Calculations on Pt7Zn12 [Pbam] with optB88-vdW//rev-vdW-DF2 (remark: not checked against measurements) yield a formation energy of -0.48 eV per atom.
Calculations on alpha-Al2O3 with rev-vdW-DF2 (remark: not checked against measurements) yield a formation energy of -3.21 eV per atom. Experiment gives it a formation enthalpy of -1675.7 kJ/mol, or -3.4735 eV/atom (rhombohedral, 298 K).
With r2SCAN+rVV10//rev-vdW-DF2, we obtain for TiCl4 [No. 14] (remark: not checked against measurements; has imaginary modes) a formation energy of -1.89 eV per atom.
With r2SCAN+rVV10//rev-vdW-DF2, we obtain for B31 RhSi a formation energy of -0.85 eV per atom. In the lab, RhSi (P213) shows a formation enthalpy of -122.17 kJ/mol.
With optB88-vdW//rev-vdW-DF2, we obtain for Cu2Al3 [No. 164] a formation energy of -0.18 eV per atom.
Calculations on Sc3P [No. 62] with optB88-vdW//rev-vdW-DF2 (remark: not checked against measurements) yield a formation energy (from solid Sc and black phosphorus) of -0.85 eV per atom.
With rev-vdW-DF2, we obtain for WOI3 [Pnnm] (remark: not checked against measurements; open d shells are described poorly without a U) a formation energy (from solid W and O₂ gas and I₂ gas) of -0.94 eV per atom.
Calculations on NiSi [No. 62] with optB86b-vdW on r2SCAN geometries yield a formation energy of -0.49 eV per atom. In experiments on it, the formation enthalpy is -20.6 kcal/mol (298 K).
With RPBE//rev-vdW-DF2, we obtain for B6O [R-3m] (remark: not checked against measurements) a formation energy (from α-boron and O₂ gas) of -0.66 eV per atom.
With rev-vdW-DF2, we obtain for MoAl3 [No. 12] a formation energy of -0.31 eV per atom.
With RPBE on rescaled r2SCAN geometries, we obtain for Ta2AlC [No. 194] a formation energy of -0.56 eV per atom.
Calculations on sigma-phase Nb2Al with r2SCAN+rVV10//rev-vdW-DF2 yield a formation energy of -0.35 eV per atom.
Calculations on orthorhombic WP2 with rev-vdW-DF2 (remark: not checked against measurements) yield a formation energy (from solid W and black phosphorus) of -0.41 eV per atom.
With rev-vdW-DF2, we obtain for α-MoSi2 [I4/mmm] a formation energy of -0.45 eV per atom. Experiment gives it a formation enthalpy of -0.455 eV/atom (298 K, Knudsen effusion).
With rev-vdW-DF2, we obtain for MoO2Br2 [No. 9] (remark: not checked against measurements; has imaginary modes) a formation energy (from solid Mo and O₂ gas and Br₂ gas) of -1.49 eV per atom.
With r2SCAN, we obtain for TiN [No. 225] a formation energy of -1.95 eV per atom. When it is measured, the formation enthalpy is -334 kJ/mol.
With optB86b-vdW on r2SCAN geometries, we obtain for NbN [No. 187] a formation energy of -1.34 eV per atom. Measurements on NbN (phase not stated) find a formation enthalpy of -59 kcal/mol (298 K).
Calculations on Pd3B [No. 62] with RPBE//rev-vdW-DF2 (remark: not checked against measurements; counts from a falsely ferromagnetic state of an element) yield a formation energy of -0.26 eV per atom.
Calculations on Hf2Al3 [No. 43] with optB88-vdW//rev-vdW-DF2 yield a formation energy of -0.43 eV per atom.
Calculations on L12 Ni3Al with RPBE//rev-vdW-DF2 yield a formation energy of -0.42 eV per atom. As measured, Ni3Al (Pm-3m) has a formation enthalpy of -153 kJ/mol (298 K, Knudsen effusion mass spectrometry).
With RPBE//rev-vdW-DF2, we obtain for rock-salt ZrC (remark: not checked against measurements) a formation energy of -0.84 eV per atom. Experimentally, it has a formation enthalpy of -45 kcal/mol, or -0.976 eV/atom (298 K).
With RPBE on rescaled r2SCAN geometries, we obtain for ZrSi2 [No. 63] a formation energy of -0.63 eV per atom. Experiment gives it a formation enthalpy of -162 kJ/mol.
With optB88-vdW//rev-vdW-DF2, we obtain for TiP2 [Pnma] (remark: not checked against measurements) a formation energy (from solid Ti and black phosphorus) of -0.83 eV per atom.
With r2SCAN+rVV10//rev-vdW-DF2, we obtain for Nb2F5 [Im-3m] (remark: not checked against measurements; has imaginary modes; open d shells are described poorly without a U) a formation energy of -3.05 eV per atom.
Calculations on TiSi2-type RuAl2 with r2SCAN+rVV10//rev-vdW-DF2 yield a formation energy of -0.76 eV per atom.
Calculations on theta-CuAl2 with optB88-vdW//rev-vdW-DF2 in VASP yield a formation energy of -0.17 eV per atom. In experiments on it, the formation enthalpy is -9.75 kcal/mol (298 K).
Calculations on RhF3 [No. 167] with rev-vdW-DF2 (remark: not checked against measurements) yield a formation energy of -1.60 eV per atom. Experiment gives RhF3 (R-3c) a formation enthalpy of -143.6 kcal/mol (298 K).
Calculations on MoOF4 [No. 14] with RPBE//rev-vdW-DF2 (remark: not checked against measurements; has imaginary modes) yield a formation energy (from solid Mo and O₂ gas and F₂ gas) of -2.38 eV per atom.
With r2SCAN+rVV10//rev-vdW-DF2, we obtain for ZrZn22 [No. 227] (remark: not checked against measurements) a formation energy of -0.08 eV per atom.
With RPBE//rev-vdW-DF2, we obtain for Magnéli phase Ti6O11 (remark: not checked against measurements; has imaginary modes; open d shells are described poorly without a U; a lower electronic state may exist) a formation energy of -2.80 eV per atom. As measured, Ti6O11 (P-1) has a formation enthalpy of -3.1996 eV/atom (298 K).
Calculations on TiSi2 [No. 70] with PBEsol on r2SCAN geometries yield a formation energy of -0.67 eV per atom. In experiments on it, the formation enthalpy is -42.9 kcal/mol (orthorhombic).
Calculations on B6C [No. 63] with rev-vdW-DF2 (remark: not checked against measurements) yield a formation energy of -0.04 eV per atom.